Formula & Symmetry & System & Functional & Remark & Result & experiment \\
\hline
InAs & Pmmn, #59 & - & PET-OMat-S (machine-learned potential) & - & volume 23.4 Å3/atom & InAs (F-43m): volume = 27.79 Å³/atom (diffraction) \\
VWS2Se2 & - & 2D slab & PBE & doubtful & work function 5.39 eV & - \\
Sb6S2Se3Te4 & Cm, #8 & - & PBE+D3 & - & formation energy from the elements -0.19 eV/atom & - \\
MoSiC2 & P3m1 & - & PET-MAD-S 1.6 (machine-learned potential) & without LO-TO splitting & highest Γ-point phonon frequency 820 cm-1 & - \\
WAsBr & - & 2D slab, +0.5% biaxial strain in its plane & BLYP & - & min. optical phonon freq. at Γ (imag. as negative) 121.8 cm-1 & - \\
rock salt SnP & - & - & MACE-MPA-0 (machine-learned potential) & - & volume 21.4 Å3/atom & - \\
LiSb2 & Pa-3, #205 & - & revTPSS & - & volume 23.2 Å3/atom & - \\
GeSi2N4 & R3m, #160 & - & PBE & - & volume 9.1 Å3/atom & - \\